First-principles data

crystal, space group, functional, bandwidth of each component of the Ce³⁺ emission doublet at 300 K [meV]
Sr2AlH4I3, P21, a calculation of Ce³⁺'s light (PBEsol ΔSCF and a learned potential's force constants), 340
monoclinic Sr(H2PO2)2, C2/c, a calculation of Ce³⁺'s light (PBEsol ΔSCF and a learned potential's force constants), 223